Simulation summary

Within PBE0, Cu is found to have an atomic volume of 12 Å^3/atom. Measurements on Cu (Fm-3m) find a volume of 11.58 Å³/atom (diffraction).

Within optB86b-vdW, Al4BaSe7 (space group #7) is found to have an atomic volume of 26 Å^3/atom. When it is measured, the volume is 25.32 Å³/atom (93 K, diffraction).

Within LDA, Cl7Nb3Se5 (space group #11) is found to have an atomic volume of 23 Å^3/atom. When Cl7Nb3Se5 (P21/m) is measured, the volume is 24.81 Å³/atom (diffraction).

CdMoO6Te (space group #113) was studied in rev-vdW-DF2, where its atomic volume equals 14 Å^3/atom. As measured, it has a volume of 14.05 Å³/atom (diffraction).

Within HSEsol, GaTe2Tl (space group #140) is found to have an atomic volume of 30 Å^3/atom. In the lab, GaTe2Tl (I4/mcm) shows a volume of 30.48 Å³/atom (diffraction).

Bi2Ca (space group #63) was studied in B3LYP, where its atomic volume equals 33 Å^3/atom. As measured, it has a volume of 30.82 Å³/atom (diffraction).

cementite (Fe3C) (space group Pnma) was studied in PBEsol, where its atomic volume equals 9 Å^3/atom. Experiment gives it a volume of 9.68 Å³/atom (160 K, diffraction).

NdAlGe (space group I41md) was studied in r2SCAN+D4, where its atomic volume equals 22 Å^3/atom.

Within optB88-vdW, O3Sb2 (space group #227) is found to have an atomic volume of 18 Å^3/atom. In experiments on it, the volume is 17.10 Å³/atom (diffraction).

Within HSEsol, 1T-HfTe2 (space group #164) is found to have an atomic volume of 30 Å^3/atom.

CdCl2-type Cl2Mn was studied in AM05 (remark: it relaxed far from the starting structure), where its atomic volume equals 35 Å^3/atom.

Within rev-vdW-DF2, L12 Pd3Sn (space group #221) is found to have an atomic volume of 16 Å^3/atom. In experiments on it, the volume is 15.61 Å³/atom (diffraction).

Pb3Bi(PO4)3 (space group Cc) was studied in HSE06, where its atomic volume equals 15 Å^3/atom.

Within PBE+U, beta-Ag2MoO4 is found to have an atomic volume of 15 Å^3/atom. Measurements on it find a volume of 14.45 Å³/atom (298 K, diffraction).

Within revPBE, hexagonal La2O3 is found to have an atomic volume of 17 Å^3/atom. Experimentally, La2O3 (Ia-3) has a volume of 18.62 Å³/atom (diffraction).

rock-salt EuO was studied in r2SCAN+D4, where its atomic volume equals 16 Å^3/atom. In experiments on it, the volume is 17.01 Å³/atom (diffraction).

Within HSEsol, BCMo2 (space group #63) is found to have an atomic volume of 10 Å^3/atom.

PdSe (space group #135) was studied in r²SCAN, where its atomic volume equals 20 Å^3/atom. Experimentally, it has a volume of 19.50 Å³/atom (153 K, diffraction).

triclinic CuO4W was studied in AM05, where its atomic volume equals 11 Å^3/atom. In the lab, it shows a volume of 11.02 Å³/atom (diffraction).

Within rev-vdW-DF2, orthorhombic IrSi is found to have an atomic volume of 14 Å^3/atom. When it is measured, the volume is 13.99 Å³/atom (diffraction).

S3SnZr (space group #62) was studied in LDA, where its atomic volume equals 22 Å^3/atom. As measured, it has a volume of 23.63 Å³/atom (295 K, diffraction).

Within revPBE, monoclinic BLiO2 is found to have an atomic volume of 10 Å^3/atom. When BLiO2 (P21/c) is measured, the volume is 9.26 Å³/atom (diffraction).

CsLu7Se11 (space group #64) was studied in SCAN, where its atomic volume equals 28 Å^3/atom. When it is measured, the volume is 28.19 Å³/atom (293 K, diffraction).

Within AM05, cotunnite-type BaH2 is found to have an atomic volume of 18 Å^3/atom. In experiments on BaH2 (Pnma), the volume is 18.54 Å³/atom (diffraction).

Cs2Hg6S7 (space group #102) was studied in B3LYP, where its atomic volume equals 30 Å^3/atom. Experimentally, it has a volume of 27.62 Å³/atom (215 K, diffraction).

Within HSE06, AlCV2 MAX phase (space group #194) is found to have an atomic volume of 12 Å^3/atom.

CoLi3MnNiO6 (space group #5) was studied in revPBE, where its atomic volume equals 9 Å^3/atom.

Within BLYP, Mg3Al2Si3O12 (space group Ia-3d) is found to have an atomic volume of 10 Å^3/atom. Experimentally, Mg3Al2Si3O12 (Ia-3d) has a volume of 9.39 Å³/atom (diffraction).

In (space group #139) was studied in revTPSS, where its atomic volume equals 25 Å^3/atom. Measurements on In (I4/mmm) find a volume of 25.49 Å³/atom (diffraction).

Heusler Ru2SnTi (space group #225) was studied in PBEsol, where its atomic volume equals 15 Å^3/atom.

Within MACE-MPA-0 (a learned potential that was trained on PBE), at its own relaxed structure and not DFT's, B2 AuSc is found to have an atomic volume of 20 Å^3/atom. Measurements on it find a volume of 19.14 Å³/atom (diffraction).

distorted-rutile NbO2 (space group #88) was studied in PET-OMat (a learned potential that was trained on PBE), at its own relaxed structure and not DFT's, where its atomic volume equals 12 Å^3/atom. In the lab, NbO2 (I41/a) shows a volume of 11.72 Å³/atom (diffraction).